First-principles data

According to GGA-PBE, PtNi3Ga4 (R3) (+1.5% biaxial strain in the (0001) plane) has a V/N of 13.7 Å3/atom.
According to r2SCAN+D3(BJ), HfPtTe₄ (hafnium platinum telluride) (P2/m) (at a pressure of 1 GPa) has a theoretical band gap of 0.00 eV.
According to GGA-PBE, Ni5Ga3 (Cmmm) (+3% uniaxial strain along [100]) has a cell parameter a of 6.980 Å, a unit-cell parameter b of 7.468 Å, a length of lattice vector c of 3.705 Å, a D_calc of 8.643 g/cm³, a mean distance to the closest neighbouring atom of 2.480 Å and a min. Ga–1NN distance of 2.439 Å. When Ni5Ga3 (Cmmm) is measured, a = 6.72, b = 7.53, c = 3.77 Å (diffraction, on the paper's own axes).
According to DFT-LDA, Co₈GeN (P4̄2m) has a DOS near EF (about ±0.2 eV) of 1.083 states/eV per atom, a spin polarization around the Fermi energy of -40.15 % and a maximum local spin moment of 1.437 Bohr magnetons.
At the GGA-PBEsol level, a free-standing 2D crystal of MoWS₃Se (uniaxial ΔL/L0 = +1.6% along the in-plane direction orthogonal to a shortest lattice vector) (remark: doubtful) shows an ionisation energy of 5.89 eV.
According to GGA-PBEsol, PbGe (lead germanide) (P6₃mc) (remark: doubtful) has a Fermi-surface average of vF of 4.724 10⁵ m/s.
According to PET-OMat-S (machine-learned potential), intermetallic TaVFe₂ (P4/mmm) (remark: without LO-TO splitting) has a highest Γ-point phonon frequency of 290 cm⁻¹.
At the GGA-PBEsol level, K₂PdO₂ (potassium palladium oxide) (Immm) shows an elastic-constant Debye temperature TD of 242.4 K.
According to GGA-PBEsol, SrRuO₃ (strontium ruthenium oxide) (Cmcm) (remark: doubtful: the k-mesh, or the interpolation on it, may be too coarse) has a D(EF) of 0.442 states/eV per atom.
According to GGA-PBEsol, In₆S₇ (indium sulfide) (P2₁/m) has a D_calc of 5.165 g/cm³, a mean distance to the closest neighbouring atom of 2.598 Å, a cell parameter a of 9.058 Å, a unit-cell parameter b of 3.882 Å, a length of lattice vector c of 17.06 Å and an angle β between the conventional lattice vectors a and c of 101.8 °. Experimentally, it has a = 9.088 Å (on the paper's own axes).
According to PBE+D3(BJ), BaSnF₄ (barium tin fluoride) (P4/nmm) (-1.6% biaxial strain parallel to (001)) has a cell parameter a of 4.325 Å, a length of lattice vector c of 11.10 Å, a D_calc of 5.314 g/cm³, a mean distance to the closest neighbouring atom of 2.339 Å, a min. Sn–1NN distance of 2.112 Å and a largest Sn–ligand distance in the first coordination shell of 2.263 Å. In the lab, unstrained BaSnF4 (tetragonal ordered fluorite-type, P4/nmm) shows a = 4.354 Å (powder, diffraction). In the lab, unstrained BaSnF4 (tetragonal, P4/nmm) shows a density of 5.15 g/cm³ (X-ray density).
At the MACE-MPA-0 (machine-learned potential) level, K4NaCl5 (R-3m) (-1.2% biaxial strain in the (0001) plane) shows a V/N of 30.3 Å3/atom.
At the RPBE level, cubic CdKF₃ shows an average electron effective mass of 0.44 m0.
At the GGA-PBEsol level, HfWTi₂O₈ (hafnium tungsten titanium oxide) (Pmmm) (+1.6% biaxial strain parallel to (001)) shows a cell parameter a of 3.065 Å, a unit-cell parameter b of 6.707 Å, a length of lattice vector c of 6.683 Å, a D_calc of 7.084 g/cm³, a mean distance to the closest neighbouring atom of 2.003 Å and a min. W–1NN distance of 1.979 Å.
At the revPBE level, Mn₄HgO₈ (manganese mercury oxide) (C2/m) (using the Mn₄ZnO₈ cell parameters) (remark: doubtful) shows a DOS near EF (about ±0.4 eV) of 0.358 states/eV per atom and a spin polarization around the Fermi energy of 34.59 %.
According to rev-vdW-DF2, WMoS4 (P-6m2) has an E_f of -1.08 eV/atom.
According to rev-vdW-DF2, CaHfO3 (Pm-3m) (on the lattice of CaTiO3) has a hole effective mass (harmonic mean over directions) of 1.094 m0.
According to GGA-PBE, Ti6CN5 (P-3m1) has a V/N of 9.7 Å3/atom.
According to GGA-PBEsol, chalcopyrite BeGeP₂ (uniaxially strained by +3% along [001]) (remark: without LO-TO splitting) has a highest Γ-point phonon frequency of 603 cm⁻¹.
According to vdW-DF-C09, La₂ScInO₆ (lanthanum scandium indium oxide) (P2₁/c) (+1.2% biaxial strain parallel to (001)) has a hole effective mass (harmonic mean over directions) of 1.248 m0.
According to GGA-PBEsol, La2WO6 (I-42m) (-2% biaxial strain in the (001) plane) has an ε⊥ (normal to the (001) plane) of 2.037 %.
According to rev-vdW-DF2, WPdS₃Se (P3m1) has a V/N of 19.1 Å3/atom.
At the GGA-PBEsol level, PbNa₂ClF₆ (Fm3̄m) (remark: without LO-TO splitting) shows a highest Γ-point phonon frequency of 451 cm⁻¹.
According to DFT-LDA, LiBr₂F (P4/mmm) (remark: without LO-TO splitting) has a highest Γ-point phonon frequency of 280 cm⁻¹.
At the GGA-PBEsol level, cubic CrLaO₃ (remark: not the ground state) shows a V/N of 11.4 Å3/atom. In experiments on it, the volume is 11.86 Å³/atom (diffraction).
At the DFT-LDA level, CdHgZn₃S₅ (cadmium mercury zinc sulfide) (R3m) (-2.25% equibiaxial strain in (112̄0), other strain components zero) shows an average electron effective mass of 0.12 m0.
At the GGA-PBE level, InAlAs₂ (indium aluminum arsenide) (P3m1) shows an elastic-constant Debye temperature TD of 288.1 K.
At the RPBE level, B1 AlN shows a theoretical lowest direct bandgap of 5.694 eV. Experimentally, AlN (F-43m) has a smallest direct gap of 5.93 eV (film, spectroscopic ellipsometry).
At the optB88-vdW level, GaN (gallium nitride) (P6̄m2) shows a theoretical lowest direct bandgap of 1.567 eV. In the lab, GaN (2H, P63mc) shows a band gap of 3.44 eV (direct).
At the WC level, MoSnO₄F₂ (Pmmm) (at a pressure of 2 GPa) shows a DOS near EF (about ±0.2 eV) of 0.236 states/eV per atom.
According to SevenNet-l3i5 (machine-learned potential), CdSc₂O₄ (cadmium scandium oxide) (I4̄) has a second-order elastic constant C44 of 26.78 GPa and a Hill-averaged Poisson ratio of 0.378.
According to DFT-LDA, Cr₂S₃ (chromium sulfide) (R3̄) has a net magnetization of 0.00 μB/atom.